crystal; space group; case; theory; result; observed
Nb2Se; P4/nmm; +1% biaxial strain in the (001) plane; r2SCAN+D3(BJ); volume 19 Å³/atom; unstrained Nb2Se (C2/m): volume 18.51 Å³/atom (diffraction)
Ba2BiO6Sc; #148; -; TPSS; energy of formation -2.5 eV/atom; -
Cr7Ta; #139; at 6 GPa; TM; volume 12 Å³/atom; -
Mg3S2Se; #115; -; HSE; energy of formation -1.5 eV/atom; -
tetragonal yttrium niobate; #88; under biaxial strain of +2% in the (001) plane; PET-MAD-S 1.6 (machine-learned potential); "energy relative to the unstrained cell 9.406 meV/atom; mean in-plane stress, positive in tension 5.846 GPa"; -
Pb6Cd4Se4TeS5; Pm; -1.5% uniaxial strain along [100]; r²SCAN; volume 26 Å³/atom; -
BiLaO6PbZr; #146; -; SevenNet-0 (machine-learned potential); "shear modulus (Hill average) 23.43 GPa; Young's modulus (Hill average) 62.60 GPa; elastic constant C11 151.5 GPa; elastic constant C12 92.23 GPa; elastic constant C13 40.23 GPa; elastic constant C33 50.53 GPa"; -
HfPbSe3; #38; -; GGA-PBEsol; energy of formation -0.8 eV/atom; -
Br3Rb2Tl; #71; lattice parameters set to K2TlBr3 values; GGA-PBEsol; elastic Debye temperature 130.2 K; -
WFe2Ni; P4/mmm; +1.6% biaxial strain in the (001) plane; r²SCAN; net moment 0.5 μB/atom; -
CuRuW; #107; lattice parameters set to NbRuCu values; r2SCAN+SOC; net moment 0.2 μB/atom; -
ScNb2O6; P21; -; optB88-vdW; density of states within about 0.4 eV of the Fermi level 0.412 states/eV per atom; -